Calculated properties

[PBEsol] SnCuNi in I4mm (remark: without LO-TO splitting): ω_max(Γ) = 222 cm⁻¹
[PET-OMAD-S (machine-learned potential)] pyrite-type ruthenium ditelluride (remark: without LO-TO splitting): ω_max(Γ) = 224 cm⁻¹ [experiment: highest zone-centre phonon 247 cm⁻¹ (single crystal, 80 K, far-infrared reflectance peak)]
[MACE-MPA-0 (machine-learned potential)] AlCuCoTa in P4mm (remark: without LO-TO splitting): ω_max(Γ) = 313 cm⁻¹
[PBEsol] Ga2RuLi in Fm-3m (remark: without LO-TO splitting): ω_max(Γ) = 406 cm⁻¹
[PBEsol] AuCu3-type In3Y in Pm-3m (remark: without LO-TO splitting): ω_max(Γ) = 166 cm⁻¹
[MACE-MPA-0 (machine-learned potential)] CuMgO2 in P-4m2 (remark: without LO-TO splitting): ω_max(Γ) = 529 cm⁻¹
[PBEsol] fluorite-type strontium chloride (remark: without LO-TO splitting): ω_max(Γ) = 182 cm⁻¹
[PET-OMAD-S (machine-learned potential)] indium monoselenide (InSe) in Fm-3m, on the lattice of InTe (remark: without LO-TO splitting): ω_max(Γ) = 26 cm⁻¹ [experiment: unstrained InSe (gamma (layered), R3m): highest zone-centre phonon 227 cm⁻¹ (Raman)]
[PET-MAD-S 1.6 (machine-learned potential)] SnSi5 in I-4m2 (remark: without LO-TO splitting): ω_max(Γ) = 483 cm⁻¹
[PET-OMAD-S (machine-learned potential)] CuW in P4/nmm (remark: without LO-TO splitting): ω_max(Γ) = 224 cm⁻¹
[SevenNet-l3i5 (machine-learned potential)] B2 cobalt aluminide, +0.75% uniaxial strain along [110] (remark: without LO-TO splitting): ω_max(Γ) = 304 cm⁻¹
[PBEsol] CaB2SnO6 in R-3 (remark: without LO-TO splitting): ω_max(Γ) = 1222 cm⁻¹
[PBEsol] half-Heusler CoZrSb (remark: without LO-TO splitting): ω_max(Γ) = 238 cm⁻¹
[PET-OMAD-S (machine-learned potential)] GaCaSiH in P3m1 (remark: without LO-TO splitting): ω_max(Γ) = 1137 cm⁻¹
[PBE] ZrHfCSi in P4/mmm (remark: without LO-TO splitting): ω_max(Γ) = 462 cm⁻¹
[PBEsol] wurtzite zinc sulphide in P6_3mc, at 5 GPa (remark: without LO-TO splitting): ω_max(Γ) = 365 cm⁻¹ [experiment: ZnS (F-43m) at ambient pressure: highest zone-centre phonon 276.9 cm⁻¹ (inelastic neutron scattering at room temperature)]
[PBEsol] SnNa in P4/mmm (remark: without LO-TO splitting): ω_max(Γ) = 180 cm⁻¹
[PBEsol] β-strontium cyanamide in R-3m, -1.6% biaxial strain in the (0001) plane (remark: without LO-TO splitting): ω_max(Γ) = 2056 cm⁻¹
[EAM (force field)] purple plague (AuAl2) in Fm-3m (remark: without LO-TO splitting): ω_max(Γ) = 191 cm⁻¹
[PET-OMAD-S (machine-learned potential)] FeSi-type AlPt, at 5 GPa (remark: without LO-TO splitting): ω_max(Γ) = 353 cm⁻¹
[PET-OMAD-S (machine-learned potential)] AgAl3 in Pm-3m (remark: without LO-TO splitting): ω_max(Γ) = 274 cm⁻¹
[PET-OMAD-S (machine-learned potential)] AlAg2Ti in P4mm (remark: without LO-TO splitting): ω_max(Γ) = 306 cm⁻¹
[PET-OMat-S (machine-learned potential)] α-tin in Fd-3m, at 2 GPa (remark: without LO-TO splitting): ω_max(Γ) = 191 cm⁻¹ [experiment: Sn (diamond cubic (alpha-Sn), Fd-3m): highest zone-centre phonon 198 cm⁻¹ (film, 300 K, Raman spectroscopy)]
[GFN1-xTB (tight binding)] AlIn2P2As in I-4m2 (remark: without LO-TO splitting): ω_max(Γ) = 364 cm⁻¹
[PET-OMAD-S (machine-learned potential)] SnPbSe2 in R-3m (remark: without LO-TO splitting): ω_max(Γ) = 137 cm⁻¹
[PBEsol] matlockite-type BaFCl (remark: without LO-TO splitting): ω_max(Γ) = 284 cm⁻¹
[PBEsol] BN in F-43m, -1.5% uniaxial strain along [110] (remark: without LO-TO splitting): ω_max(Γ) = 1083 cm⁻¹ [experiment: unstrained BN (zinc blende, F-43m): highest zone-centre phonon 1055 cm⁻¹ (UV Raman)]
[PBEsol] AgScO2 in P6_3/mmc (remark: without LO-TO splitting): ω_max(Γ) = 672 cm⁻¹
[r2SCAN] NiSn2 in P-3m1 (remark: without LO-TO splitting): ω_max(Γ) = 197 cm⁻¹
[PBEsol] zinc-blende BeS in F-43m, +0.8% uniaxial strain along [111] (remark: without LO-TO splitting): ω_max(Γ) = 576 cm⁻¹
[PBEsol] GaBPSb in P3m1, at 3 GPa (remark: without LO-TO splitting): ω_max(Γ) = 691 cm⁻¹
[LDA] rock-salt LiBr in Fm-3m (remark: without LO-TO splitting): ω_max(Γ) = 198 cm⁻¹ [experiment: LiBr (Fm-3m): highest zone-centre phonon 170 cm⁻¹ (film, far-infrared transmission)]